Computed values

[DFT-HSE06] Mg₂LiY (P4/mmm), 4 + 4 superlattice: calculated energy band gap = 0.0 eV
[SOGGA11-X] KCuC₂ (P4/mmm): calculated energy band gap = 4.8 eV
[DFT-PBEsol] Ti₂Co₃Ir₃ (R-3m), 1 + 1 superlattice: calculated energy band gap = 0.0 eV
[DFT-HSE06] ZrVPt4Ga2 (P-3m1), 2 + 2 superlattice: calculated energy band gap = 0.0 eV
[DFT-HSE06] CuAgIn₂Te₄ (Pm), 1 + 1 superlattice: calculated energy band gap = 0.2 eV
[DFT-PBEsol] MgTaPtAu (P4/mmm), 2 + 2 superlattice: calculated energy band gap = 0.0 eV
[rMS-RPBEl] FeRuSi₄ (Pmma), 2 + 2 superlattice: calculated energy band gap = 0.0 eV
[AM05] TaWRh4Ni2 (Amm2), 1 + 1 superlattice: calculated energy band gap = 0.0 eV
[DFT-r2SCAN] Ba4Sr6PdPt (Pmmm), 1 + 1 superlattice: calculated energy band gap = 0.0 eV
[DFT-HSE06] Y₂PdAg (Fm-3m): calculated energy band gap = 0.0 eV
[DFT-PBEsol] PdPbS (Pca2₁): calculated energy band gap = 0.0 eV
[DFT-PBEsol] Ba₂CuZn₄Ge₃ (P-4m2): calculated energy band gap = 0.0 eV
[DFT-r2SCAN] ordered Hf₀.₅Ti₀.₅Ge₂ (Amm2): calculated energy band gap = 0.0 eV
[DFT-PBEsol] CuAlBr4 (I-4): calculated energy band gap = 2.4 eV [lab value: CuAlBr4 (P-42c): optical gap = 4.39 eV (powder, diffuse reflectance onset)]
[DFT-HSE06] SrMg₃Ag₂ (P6/mmm): calculated energy band gap = 0.0 eV
[OFR2] A15 vanadium-gallium (Pm-3n): calculated energy band gap = 0.0 eV [lab value: band gap = 0 eV (β, Cr3Si type, a metal, no gap)]
[DFT-HSE06] Mg2Y3Zn (P-3m1): calculated energy band gap = 0.0 eV
[HLE17] ZrTiO4 (Pmn21), 2 + 2 superlattice: calculated energy band gap = 2.6 eV [lab value: ZrTiO4 (alloy, Pbcn): band gap = 3.65 eV (diffuse reflectance at room temperature)]
[MS-PBEl] Ba₂AgAuIn (Pmmm), 1 + 1 superlattice: calculated energy band gap = 0.0 eV
[DFT-HSE06] LaCuAuGe₂ (I-4m2): calculated energy band gap = 0.0 eV
[MS2] TaPd₃ (Pmmn): calculated energy band gap = 0.0 eV
[DFT-r2SCAN] Zr2Pd4ZnGa (P-6m2), 2 + 2 superlattice: calculated energy band gap = 0.0 eV
[PBEsol+DMFT] Mn₅Fe (Cmmm): calculated energy band gap = 0.0 eV
[PBEsol+DMFT] ordered Hf₀.₅Ti₀.₅Fe₂Al (P4/nmm), 2 + 2 superlattice: calculated energy band gap = 0.0 eV